DFT results

NaMnO2 (Cmc21) was studied in r2SCAN+U+rVV10, where its magnetic moment equals 0.00 μB/atom. Within r2SCAN+rVV10, Hf2NbTe2 (I4/mmm) is found to have a magnetic moment of 0.00 μB/atom. PbLu2O4 (Pnma) was studied in DFT-r2SCAN, where its magnetic moment equals 0.00 μB/atom. Within DFT-PBE, Sc4Ir7Si6 (Im-3m) is found to have a magnetic moment of 0.00 μB/atom. Within DFT-r2SCAN, Na2Co2Al2O7 (P-31m) is found to have a magnetic moment of 0.00 μB/atom. Mg2Zr3F15 (P2/m) was studied in DFT-r2SCAN (remark: the magnetic order is undecided), where its magnetic moment equals 0.00 μB/atom. Within DFT-HSE06, Cs2BeO2 (P21/c) is found to have a magnetic moment of 0.00 μB/atom. Lu2HgTe4 (P-3m1) was studied in r2SCAN+rVV10, where its magnetic moment equals 0.00 μB/atom. When VI3 (R-3) is measured, the saturation moment per atom is 0.3 μB (magnetization). rhombohedral VI3 was studied in r2SCAN+rVV10, where its magnetic moment equals 0.00 μB/atom. Within r2SCAN+rVV10, CaLu2Se4 (Fd-3m) is found to have a magnetic moment of 0.00 μB/atom. Tl2WO2F4 (C2) was studied in r2SCAN+rVV10, where its magnetic moment equals 0.00 μB/atom. Within HSEsol, K3Ag3P2 (R-3m) is found to have a magnetic moment of 0.00 μB/atom. Within r2SCAN+rVV10, BaVN2Br (C2221) is found to have a magnetic moment of 0.00 μB/atom. Within r2SCAN+rVV10, NbF4 (Immm) is found to have a magnetic moment of 0.00 μB/atom. Within DFT-r2SCAN, SrHfF4 (I4/mcm) is found to have a magnetic moment of 0.01 μB/atom. Sr5Mn3O12 (R-3) was studied in r2SCAN+U, where its magnetic moment equals 0.35 μB/atom. TiNb2O6 (P42/mnm) was studied in DFT-r2SCAN, where its magnetic moment equals 0.00 μB/atom. Within DFT-r2SCAN, Na4OBr2 (I4/mmm) is found to have a magnetic moment of 0.00 μB/atom. Within DFT-PBE, Li3Mg2Si (P63/mmc) is found to have a magnetic moment of 0.00 μB/atom. Within DFT-r2SCAN, SrCrAs (P4/nmm) is found to have a magnetic moment of 0.00 μB/atom. B3AsO6 (P31m) was studied in r2SCAN+rVV10, where its magnetic moment equals 0.00 μB/atom. Within DFT-PBE, La2PbBr (R-3m) is found to have a magnetic moment of 0.00 μB/atom. Zn2FeOCl5 (Amm2) was studied in r2SCAN+U+rVV10, where its magnetic moment equals 0.00 μB/atom. Cs2CuMnF6 (I4/mmm) was studied in r2SCAN+U (remark: the magnetic order is undecided), where its magnetic moment equals 0.40 μB/atom. Hf5Pd4Au2Sn6 (Cm) was studied in DFT-r2SCAN, where its magnetic moment equals 0.00 μB/atom. Within DFT-r2SCAN, SrLaTi2O6 (I-42m) (remark: the magnetic order is undecided) is found to have a magnetic moment of 0.03 μB/atom. HgCd(SCN)4 (I-4) was studied in DFT-r2SCAN, where its magnetic moment equals 0.00 μB/atom. VMoO5 (P4/n) was studied in r2SCAN+U+rVV10, where its magnetic moment equals 0.00 μB/atom. Li2Ni3CoO8 (P-1) was studied in r2SCAN+U (remark: the magnetic order is undecided), where its magnetic moment equals 0.07 μB/atom. NiMnS2 (P-3m1) was studied in DFT-HSE06, where its magnetic moment equals 0.75 μB/atom. Within r2SCAN+rVV10, KBaMg3As3 (P4/nmm) is found to have a magnetic moment of 0.00 μB/atom. Within r2SCAN+rVV10, Pa3USb5 (P63/mcm) is found to have a magnetic moment of 0.83 μB/atom.